formula & symmetry & system & functional & remark & result & observed \\
\hline
LaScO3 & P3m1 & - & DFT-PBE & - & mean electron mass 0.97 electron masses & - \\
SnIn₂Se₄ & I4̄m2 & cell parameters taken from SnAs₂Se₄ & DFT-r2SCAN & doubtful & density of states within about 0.2 eV of the Fermi level 0.225 states/eV per atom & - \\
Sr₂SnRuO₆ & P4/mmm & - & DFT-r2SCAN & doubtful: it includes the strain energy of another functional's geometry & energy of formation -2.25 eV per atom & - \\
Ti3PtS8 & R-3m & on the lattice of Sn3PtS8 & DFT-HSE06 & - & calculated band gap 1.00 eV & - \\
InBP₂ & P3m1 & - & DFT-PBE & - & energy of formation 0.13 eV per atom & - \\
MnGeO₃ & R3c & - & DFT-PBE & - & energy of formation -1.46 eV per atom & - \\
Co4GeSi3 & R3 & +1% uniaxial strain along [11-20] & DFT-PBEsol & - & energy relative to the unstrained cell 0.946 meV/atom; uniaxial stress, positive in tension 2.888 GPa & - \\
CrVO4 & Cmmm & started as Cmmm & DFT (LDA) & - & calculated band gap 0.00 eV & CrVO4 (phase II): band gap = 2.6 eV \\
TaRu & R3̄m & - & PW91 & - & volume 16.4 Å³ per atom & TaRu (P4/mmm): volume = 15.37 Å³/atom (diffraction) \\
Ti2AlN & P63/mmc & - & DFT-r2SCAN & - & density of states at the Fermi level 0.457 states/eV per atom & - \\
Ba₂ScNbO₆ & P4/mmm & - & DFT-PBE & - & volume 14.4 Å³ per atom & - \\
MoFeAl₆ & C2/m & (100) plane strained biaxially by +2.4% & DFT-PBEsol & - & lattice constant a 8.846 Å; lattice constant b 3.717 Å; lattice constant c 7.979 Å; density 4.460 g/cm³; mean distance to the nearest neighbour 2.682 Å; shortest distance from Mo to its first shell of neighbours 2.729 Å & - \\
Sb₂OTe₂ & - & ultrathin sheet, ε_biax = +0.75% in plane & HSE06@PBE & - & ionization potential 5.06 eV & - \\
Hf₂Rh₃Zn₃ & P4mm & (001) plane strained biaxially by +1% & DFT-PBE & - & lattice constant a 4.017 Å; lattice constant c 7.973 Å; density 11.13 g/cm³; mean distance to the nearest neighbour 2.744 Å; shortest distance from Rh to its first shell of neighbours 2.674 Å; longest distance from Rh to its first shell of neighbours 2.842 Å & - \\
Ba₂RuSnO₆ & P4/mmm & +2% strain along [100], no Poisson relaxation & DFT-PBE & - & net moment 0.22 μB per atom & - \\
Ga3AlP2As2 & Pm & -1.6% biaxial strain in the (001) plane & GFN1-xTB (tight binding) & - & volume 22.2 Å³ per atom & - \\
HfTiSn₃S₅Se₅ & P3m1 & (0001) plane strained biaxially by -0.75% & PBE0 & - & calculated band gap 1.38 eV & - \\
PbAl₂ZrO₆ & P4/mmm & - & DFT-HSE06 & - & calculated band gap 3.00 eV & - \\
Ag2InAlO4 & P1 & - & DFT-PBE & - & calculated band gap 0.77 eV & - \\
AgCd₂AlTe₄ & Amm2 & - & MACE-MPA-0 (machine-learned potential) & - & transverse speed of sound in a polycrystal 1.486 km/s; elastic Debye temperature 153.0 K & - \\
21R-SiC & - & +0.75% strain applied along the [0001] axis & PBE+D3 & - & calculated smallest direct gap 3.187 eV & unstrained SiC (3C, F-43m): smallest direct gap = 6.0 eV (298 K) \\
Zn₄SSe₂Te & P3m1 & - & DFT-PBEsol & doubtful: the gap is so narrow that the bands may be inverted & hole mass (harmonic mean over directions) 0.252 m_e & - \\
RuAl₂ & P3̄m1 & - & rVV10 & - & volume 15.2 Å³ per atom & - \\
Ba₂CuTeSe₆ & I4/m & at 1 GPa & DFT-r2SCAN & - & density of states within about 0.2 eV of the Fermi level 0.231 states/eV per atom & - \\